Computed values

Q: What does DFT-PBE give for nitrogen substituting for oxygen (site 1 of 4) in ordered Cd₀.₂₅Zn₀.₇₅O in P3m1, no. 156 (6.25% N doping) (remark: doubtful: the moment doesn't fit the electron count, so bands are partly filled on this k-mesh)?
A: The calculated gap between the highest occupied and lowest unoccupied levels is 0.000 eV.

Q: What does WC give for MgZn₂Si₃N₆ in P31m, no. 157?
A: The atomic volume is 10.6 Å3/atom.

Q: What does WC give for the (001) surface plane of Ba₂SnO₄ in I4/mmm, no. 139 (film thickness 6.7 Å)?
A: The electron affinity (EA) is 0.64 eV.

Task: estimate the DFT-PBEsol result for In₄Al₂B₂Sb₇As in Amm2, no. 38.
Answer: formation enthalpy 0.11 eV atom⁻¹

Task: estimate the DFT-PBEsol result for TiN.
Answer: atomic volume 9.3 Å3/atom
As measured, it has a volume of 9.49 Å³/atom (diffraction).

Task: estimate the SevenNet-l3i5 (machine-learned potential) result for Ga4C in R-3m.
Answer: G_VRH 10.71 GPa, E_Hill 29.96 GPa, elastic tensor component C11 58.66 GPa, elastic tensor component C12 43.37 GPa, elastic tensor component C13 37.64 GPa and elastic tensor component C33 92.78 GPa

Q: What does SCAN give for NaAlI4 in Pnma (remark: doubtful: it includes the strain energy of another functional's geometry)?
A: The formation enthalpy is -1.19 eV atom⁻¹.

Task: estimate the DFT-PBEsol result for the (010) surface of CoNiCu in Imm2 (7.2 Å film).
Answer: DOS within ~0.2 eV of EF 1.280 states/eV per atom, degree of spin polarisation around EF -74.57 % and maximum atom-resolved spin moment 1.860 Bohr magnetons